Simulation summary

Compound & Space group & System & Theory & Remark & Result & experimental value \\
\hline
trigonal MgZn$_{2}$O$_{3}$ & P3m1, no. 156 & $\mathrm{V_{O}}^{×}$ (site 5 of 6), supercell size: 36 atoms, reference: pure elements & GGA-PBEsol & - & E$_{f}$ 3.89 eV & - \\
orthorhombic CuBiSCl$_{2}$(100) surface & Cmcm, no. 63 & 8.0 Å thick film & PBEsol+D3 & - & valence band maximum below the vacuum level 5.46 eV & - \\
NaCl-type RbH & - & - & GGA-PBEsol & - & ΔH$_{f}$ -0.19 eV per atom & formation enthalpy = -52.3 kJ/mol (single crystal, 298 K) \\
trigonal Se & P3$_{1}$21, no. 152 & $\mathrm{P_{Se}}$, 1/27 substitution & PBE+D3 & doubtful: it includes the strain energy of another functional's geometry & substitution energy 0.55 eV & - \\
MoGeSi & I4mm & - & GGA-PBEsol & - & lattice constant a 3.244 Å; unit-cell edge length c 8.003 Å; theoretical density 7.753 g/cm^3; mean nearest-neighbour distance 2.613 Å; average distance from Mo to its 10 nearest neighbors 2.651 Å & - \\
rhombohedral WMoS$_{4}$ & R3m, no. 160 & vanadium replacing Mo, 1/4 substitution & PBE+D3(BJ) & - & theoretical largest spacing between adjacent energy levels near the Fermi level 0.719 eV; theoretical occupied-unoccupied gap 0.000 eV & Mo0.5W0.5S2 (R3m): band gap = 2.2 eV (nanostructure, 1 layer, 295 K, scanning tunnelling spectroscopy) \\
orthorhombic SnSSe(110) surface & Imma, no. 74 & 10.6 Å thick film & GGA-PBE & doubtful: it includes the strain energy of another functional's geometry & specific surface energy 0.24 J m-2 & - \\
rhombohedral In$_{3}$Te$_{4}$ & R$\bar{3}$m, no. 166 & nanosheet, 1 monolayer & PBE+D3(BJ) & - & mean density of states in a window of roughly ±0.2 eV centred on E$_{F}$ 0.195 states/eV per atom & - \\
CsAgF3 & I4/mcm & (100) surface, 9.5 Å film & GGA-PBEsol & - & mean density of states in a window of roughly ±0.2 eV centred on E$_{F}$ 0.231 states/eV per atom & - \\
rhombohedral FePTe$_{3}$ & R$\bar{3}$, no. 148 & nanosheet, 1 monolayer & r2SCAN+rVV10 & - & valence band maximum below the vacuum level 5.13 eV & - \\
orthorhombic YRe$_{2}$SiC & Cmcm, no. 63 & - & GGA-PBEsol & - & lattice constant a 3.914 Å; lattice parameter b 10.79 Å; unit-cell edge length c 7.230 Å; theoretical density 10.91 g/cm^3; mean nearest-neighbour distance 2.190 Å; average distance from Si to its 6 nearest neighbors 2.468 Å & - \\
rhombohedral Pb$_{2}$SSe(11$\bar{2}$0) surface & R$\bar{3}$m, no. 166 & 4.2 Å thick film & GGA-PBE & - & valence band maximum below the vacuum level 4.61 eV & - \\